Ni (space group #139) | r²SCAN | site moments (Ni) 0.75 μB; vs experiment: Ni (Fm-3m): ordered moment = 0.6 μB (for Ni, reduced to saturation at 0 K)